Calculated properties

VSnS4 in P3m1, trigonal, -1.5% (0001) biaxial strain; PBE+D3(BJ); unit-cell parameter a: 3.421 Å; c-axis length: 11.51 Å; mass density: 4.241 g/cm3; ⟨d_NN⟩: 2.458 Å; shortest Sn nearest-neighbour distance: 2.517 Å; longest Sn–X distance (X = first-shell neighbor): 2.519 Å
MnCoFe6 in Pmm2, orthorhombic; GGA-PBEsol; unit-cell parameter a: 3.863 Å; b-axis lattice constant: 4.883 Å; c-axis length: 4.233 Å; mass density: 9.336 g/cm3; ⟨d_NN⟩: 2.388 Å; shortest Mn nearest-neighbour distance: 2.395 Å
NiPt in R-3m; GGA-PBE; unit-cell parameter a: 2.716 Å; c-axis length: 12.74 Å; mass density: 15.53 g/cm3; ⟨d_NN⟩: 2.640 Å
HfTaTe4, 2D sheet; GGA-PBE; unit-cell parameter a: 3.819 Å; b-axis lattice constant: 6.630 Å; ⟨d_NN⟩: 2.835 Å; vertical height h between the lowest and highest atoms: 3.632 Å; shortest Hf nearest-neighbour distance: 2.872 Å; longest Hf–X distance (X = first-shell neighbor): 2.873 Å
In2GaAs3 in Cm, monoclinic, ordered Imm2 structure; GGA-PBE; unit-cell parameter a: 7.410 Å; b-axis lattice constant: 12.82 Å; c-axis length: 4.263 Å; mass density: 5.255 g/cm3; ⟨d_NN⟩: 2.557 Å
Co2SO5 in C2; PBE+U; unit-cell parameter a: 9.675 Å; b-axis lattice constant: 6.382 Å; c-axis length: 7.789 Å; lattice parameter β (conventional cell): 120.5 deg
Sr3Hf2ZrO9 in P-3m1, trigonal; GGA-PBEsol; unit-cell parameter a: 5.810 Å; c-axis length: 7.116 Å; mass density: 6.825 g/cm3; ⟨d_NN⟩: 2.220 Å
Nd2Co15Ga2 in R-3m; GGA-PBE; unit-cell parameter a: 8.440 Å; c-axis length: 12.29 Å
KNaFeF4 in I4mm, tetragonal; GGA-PBEsol; unit-cell parameter a: 4.131 Å; c-axis length: 12.10 Å; mass density: 3.119 g/cm3; ⟨d_NN⟩: 2.118 Å; shortest K nearest-neighbour distance: 2.429 Å; longest K–X distance (X = first-shell neighbor): 2.939 Å
SbVN2Cl2, 2D sheet; GGA-PBEsol; unit-cell parameter a: 3.483 Å; ⟨d_NN⟩: 2.234 Å; vertical height h between the lowest and highest atoms: 6.195 Å; shortest Cl nearest-neighbour distance: 2.593 Å; longest Cl–X distance (X = first-shell neighbor): 2.840 Å
ordered Zr0.5Ti0.5O2 in Pmma, orthorhombic, ε_[010] = -1.5%, uniaxial; GGA-PBEsol; unit-cell parameter a: 3.900 Å; b-axis lattice constant: 3.821 Å; c-axis length: 10.25 Å; mass density: 4.417 g/cm3; ⟨d_NN⟩: 1.976 Å; shortest Zr nearest-neighbour distance: 2.005 Å; vs experimental value: unstrained Zr0.5Ti0.5O2 (orthorhombic, Pbcn): density = 5.15 g/cm³ (theoretical density from unit cell)
RhCo11 in Pmm2, orthorhombic, +4.5% (100) biaxial strain; GGA-PBEsol; unit-cell parameter a: 2.422 Å; b-axis lattice constant: 12.52 Å; c-axis length: 4.482 Å; mass density: 9.181 g/cm3; ⟨d_NN⟩: 2.422 Å; shortest Rh nearest-neighbour distance: 2.422 Å
CuBe4P3 in P-6m2, hexagonal, at 1 gigapascals; r²SCAN; unit-cell parameter a: 3.901 Å; c-axis length: 7.703 Å; mass density: 3.149 g/cm3; ⟨d_NN⟩: 2.272 Å
MnP-type iron arsenide; GGA-PBE; unit-cell parameter a: 5.469 Å; b-axis lattice constant: 3.276 Å; c-axis length: 6.046 Å; mass density: 8.019 g/cm3; ⟨d_NN⟩: 2.337 Å; vs experimental value: a = 5.44, b = 3.371, c = 6.026 Å (diffraction, on the paper's own axes), density = 7.8 g/cm³
CdI2-type ferrous bromide, ε_[11-20] = +0.5%, uniaxial; rev-vdW-DF2; unit-cell parameter a: 3.675 Å; c-axis length: 6.208 Å; mass density: 4.916 g/cm3; ⟨d_NN⟩: 2.600 Å; shortest Br nearest-neighbour distance: 2.600 Å; longest Br–X distance (X = first-shell neighbor): 2.606 Å; vs experimental value: unstrained FeBr2 (C6, P-3m1): a = 3.748 Å; unstrained FeBr2 (P-3m1): density = 4.62 g/cm³
Hf2AlTiC4 in Pmmm, orthorhombic; LDA; unit-cell parameter a: 3.155 Å; b-axis lattice constant: 4.397 Å; c-axis length: 6.337 Å; mass density: 9.063 g/cm3; ⟨d_NN⟩: 2.197 Å; shortest Hf nearest-neighbour distance: 2.200 Å
K4CuAgP2 in C2/m, monoclinic; GGA-PBEsol; unit-cell parameter a: 7.491 Å; b-axis lattice constant: 9.757 Å; c-axis length: 5.766 Å; mass density: 3.073 g/cm3; ⟨d_NN⟩: 2.794 Å; lattice parameter β (conventional cell): 91.54 deg
AgGaOSe in Pmm2, orthorhombic, at 2 gigapascals; PBE+D3(BJ); unit-cell parameter a: 2.829 Å; b-axis lattice constant: 3.844 Å; c-axis length: 6.481 Å; mass density: 6.422 g/cm3; ⟨d_NN⟩: 2.130 Å
NbTiSiGe in Pmmm, orthorhombic, at 5 gigapascals; GGA-PBE; unit-cell parameter a: 3.604 Å; b-axis lattice constant: 3.778 Å; c-axis length: 4.537 Å; mass density: 6.490 g/cm3; ⟨d_NN⟩: 2.611 Å; shortest Ti nearest-neighbour distance: 2.611 Å
ordered W0.5Mo0.5Ru3 in P-6m2, hexagonal, -3% (11-20) biaxial strain; GGA-PBE; unit-cell parameter a: 5.414 Å; c-axis length: 4.230 Å; mass density: 13.34 g/cm3; ⟨d_NN⟩: 2.641 Å; shortest Mo nearest-neighbour distance: 2.638 Å; longest Mo–X distance (X = first-shell neighbor): 2.824 Å
wurtzite aluminum nitride, -2.4% (0001) biaxial strain; LDA; unit-cell parameter a: 3.020 Å; c-axis length: 5.024 Å; mass density: 3.430 g/cm3; ⟨d_NN⟩: 1.854 Å; shortest Al nearest-neighbour distance: 1.854 Å; longest Al–X distance (X = first-shell neighbor): 1.882 Å; vs experimental value: unstrained AlN (point group 6mm, P63mc): density = 3.26 g/cm³; unstrained AlN (wurtzite, P63mc): a = 3.112, c = 4.981 Å
ErFe3B4O12 in R32, rhombohedral; PBE+U; unit-cell parameter a: 9.609 Å; c-axis length: 7.640 Å; vs experimental value: a = 9.566, c = 7.591 Å (296 K, diffraction)
wurtzite cadmium selenide, -0.8% (0001) biaxial strain; GGA-PBEsol; unit-cell parameter a: 4.274 Å; c-axis length: 7.082 Å; mass density: 5.674 g/cm3; ⟨d_NN⟩: 2.628 Å; shortest Se nearest-neighbour distance: 2.628 Å; longest Se–X distance (X = first-shell neighbor): 2.637 Å; vs experimental value: unstrained CdSe (P63mc): a = 4.299, c = 7.015 Å (300 K), density = 5.74 g/cm³ (300 K)
LaNiO3 in Pm-3m, at 2 GPa; GGA-PBE; unit-cell parameter a: 3.820 Å; mass density: 7.318 g/cm3; ⟨d_NN⟩: 2.068 Å; Ni-site bond length averaged over the 6 nearest neighbours: 1.910 Å; vs experimental value: LaNiO3 (rhombohedral, R-3c) at ambient pressure: density = 7.219 g/cm³
barium hexaboride (BaB6) in Pm-3m, cubic; GGA-PBEsol; unit-cell parameter a: 4.242 Å; mass density: 4.398 g/cm3; ⟨d_NN⟩: 1.933 Å; shortest B nearest-neighbour distance: 1.734 Å; longest B–X distance (X = first-shell neighbor): 1.773 Å; vs experimental value: a = 4.269 Å (simple cubic CsCl structure), density = 4.25 g/cm³ (X-ray density)
WSSe in R3m, rhombohedral, at 3 gigapascals; PBE+D3(BJ); unit-cell parameter a: 3.195 Å; c-axis length: 18.04 Å; mass density: 9.208 g/cm3; ⟨d_NN⟩: 2.443 Å; shortest W nearest-neighbour distance: 2.403 Å; longest W–X distance (X = first-shell neighbor): 2.522 Å
WHfS2Te2 in P-6m2, -0.5% biaxial strain in the (0001) plane; rev-vdW-DF2; unit-cell parameter a: 3.505 Å; c-axis length: 13.12 Å; mass density: 8.111 g/cm3; ⟨d_NN⟩: 2.648 Å; shortest Hf nearest-neighbour distance: 2.561 Å; longest Hf–X distance (X = first-shell neighbor): 2.561 Å
Cd5SeTe4 in I4/mmm, at 3 GPa; r²SCAN; unit-cell parameter a: 4.179 Å; c-axis length: 29.71 Å; mass density: 7.372 g/cm3; ⟨d_NN⟩: 2.893 Å; shortest Se nearest-neighbour distance: 2.789 Å; longest Se–X distance (X = first-shell neighbor): 2.955 Å
RuCo3Si4 in R3; GGA-PBEsol; unit-cell parameter a: 6.319 Å; c-axis length: 7.797 Å; mass density: 7.210 g/cm3; ⟨d_NN⟩: 2.307 Å; shortest Co nearest-neighbour distance: 2.289 Å; longest Co–X distance (X = first-shell neighbor): 2.791 Å
ordered Sc0.6In0.4N in C2/m, monoclinic, ε_[001] = -2.25%, uniaxial; GGA-PBE; unit-cell parameter a: 10.67 Å; b-axis lattice constant: 3.273 Å; c-axis length: 7.778 Å; mass density: 6.051 g/cm3; ⟨d_NN⟩: 2.246 Å; shortest N nearest-neighbour distance: 2.221 Å
Sc3Zr2Co in P63/mmc, hexagonal; GGA-PBE; unit-cell parameter a: 6.146 Å; c-axis length: 7.682 Å
ordered Hg0.5Zn0.5O in Cmmm, orthorhombic, ε_[100] = +1.2%, uniaxial; GGA-PBE; unit-cell parameter a: 8.148 Å; b-axis lattice constant: 9.261 Å; c-axis length: 3.377 Å; mass density: 7.766 g/cm3; ⟨d_NN⟩: 2.064 Å; shortest Zn nearest-neighbour distance: 1.987 Å